Calculated properties

PBEsol predicts that Sb in Cu at 365 °C and −1.5 GPa (remark: positive pressure is hydrostatic tension) has a vacancy–solute binding energy of 0.483 eV and an exchange barrier E_ex of 0.459 eV.
RPBE gives the Pt overlayer on Ru(0001) at a temperature of 150 °C and a pressure of 10000 Pa a minimum site-exchange energy with the second layer of 0.93 eV, an activation barrier for the O + H reaction of 0.73 eV and a barrier height for OH + H of 0.31 eV.
r²SCAN gives Li2Zn2C3O9 (C2) a density of 3.60 g/cc, an E_compound − E_competing phases of 15 meV/atom and a cohesion energy of 5.13 eV per atom.
r²SCAN gives the (10-11) surface plane of AuMg3 (P63/mmc) a surface energy per unit area of 0.99 J/m^2.
r²SCAN+rVV10 predicts that the (11-20) surface plane of TiZnN2 (P3m1) has an ionisation potential from a semi-local functional of 4.65 eV and an electron affinity (semilocal DFT) of 3.27 eV.
HSE06 gives ⅓ CN + ⅓ F + ⅓ P on the C face of 3C-SiC(111) at −0.7% strain a surface ionization potential of 9.93 eV and an electron affinity (E_vac − E_C) of 7.75 eV.
r²SCAN predicts that the (10-11) surface of alpha-Ga2O3 (R-3c) has a surface energy per unit area of 1.62 J/m^2.
HSE06 defect energies in mass action gives WS2, doped with 10^19 cm⁻³ Ta, grown at 900 °C with anion share 0.6 a log₁₀(p/cm⁻³) of 17.75 and a chemical-potential supersaturation of -0.923 eV.
r²SCAN predicts that Ru2EuP2 (I4/mmm) has a V/N of 17.4 Å^3/atom.
VASP (PBEsol) predicts that AlN:Mg ([Mg] = 10^16 cm⁻³, growth temperature 960 °C, anion share 1) has an acceptor ionisation energy of 0.253 eV.
HSE06, with the vacuum from r²SCAN+rVV10 gives the (001) surface of CuAlTe2 (P-4m2) an ionization energy (HSE06) of 4.98 eV and a depth of the HSE06 conduction band edge below the vacuum level at the most stable surface of 3.19 eV.
optB86b-vdW predicts that PbF4 (I41/amd) has a V/N of 13.5 Å^3/atom. When PbF4 (I4/mmm) is measured, the volume is 14.48 Å³/atom (diffraction).
r²SCAN gives ULaSe2 (R-3m) an E_f of -1.84 eV per atom.
HSE06 predicts that Be2BaN2 (I4/mcm) has a computed minimum direct band gap of 2.40 eV.
HSE06 predicts that TaCu3Ba2O6 (P63/mcm) has a computed minimum direct band gap of 3.07 eV.
r²SCAN+rVV10 gives InLa3Cl3 (Pm-3m) a density of 4.69 g/cc, an E_compound − E_competing phases of 77 meV/atom, a cohesion energy of 4.54 eV per atom and a density of states at the Fermi level of 0.25 per eV per atom.
r²SCAN predicts that Mo2LaRbO8 (I-4) has a V/N of 15.4 Å^3/atom.
r²SCAN predicts that InRhLu (Pnma) has a density of 10.73 g/cc, an E_compound − E_competing phases of 7 meV/atom, a cohesion energy of 4.87 eV per atom and a density of states at the Fermi level of 0.43 per eV per atom.
Our DFT code (r²SCAN) predicts that cubic BN doped with beryllium to a concentration of 10^18.5 cm⁻³ and grown at 1700 °C and anion share 1 has a log₁₀(p/cm⁻³) of 17.82, a log10 concentration at the solubility limit (at./cm³) of 19.79 and a chemical-potential supersaturation of -1.01 eV.
G0W0 with spin-orbit coupling predicts that high-temperature monoclinic BiPO4 has a computed E_gap of 5.59 eV. In experiments on it, the optical gap is 4.2 eV (from a Tauc plot for an indirect gap, at an unstated temperature, by diffuse reflectance, on a powder).
Our DFT code (PBE) with saddles gives copper alloyed with 0.11% tin and having 200 nm grains with Σ5(310) boundaries an intragranular solute content X_g of 0.053 at%, an energy change upon segregation ΔE_seg of -0.729 eV and a log10 lifetime (h) of 2.51.
HSE06 predicts that InOF (Fddd) has a computed minimum direct band gap of 3.67 eV.
r²SCAN predicts that AlRe (P4/nmm) has a net magnetic moment μ of 0.00 μ_B/atom.
r²SCAN predicts that CdLi2Cl4 (Imma) has a density of 2.95 g/cc, an E_compound − E_competing phases of -1 meV/atom and a cohesion energy of 3.12 eV per atom.
r²SCAN predicts that hydrogen in an interstitial position in PbPt2Y2Gd3 (I-42m) has an E_bind (single H interstitial) of 1.21 eV, a volume change on inserting one H atom of -1.7 Å^3 and a change in total magnetization of the cell upon insertion of one H atom of -1.51 μ_B.
r²SCAN gives ZnS3 (P-421m) a V/N of 26.1 Å^3/atom.
r²SCAN+rVV10 predicts that the (1 1 1) surface plane of GeNbS (P4/nmm) has a work function Φ of 4.10 eV.
r²SCAN+rVV10 gives GaZn2Se3I (P1) a V/N of 25.6 Å^3/atom.
HSE06+D3 predicts that HfS2Cl2 (P-1) has a computed E_gap of 2.64 eV.
r²SCAN predicts that the (1 0 0) surface plane of Sn4Pb5Te10 (P4/m) has a surface energy per unit area of 0.21 J/m^2.
r²SCAN predicts that cubic YOF (F-43m) has a density of 5.28 g/cc, an E_compound − E_competing phases of 47 meV/atom and a cohesion energy of 6.78 eV per atom. In the lab, YOF (rhombohedral, R-3m) shows a density of 5.23 g/cm³ (powder, X-ray density, X-ray diffraction).
RPBE gives the (1 3 1) surface plane of Ga2NiLa (Cmmm) (remark: on (131), nearest to Ga) a DFT-RPBE N2 dissociation barrier starting from the gas-phase molecule of 0.67 eV, an activation barrier E_a for N2(ads) dissociation calculated with the RPBE functional of 1.03 eV and a RPBE energy of the N2 dissociation transition state relative to the gas-phase molecule and clean surface of 0.67 eV.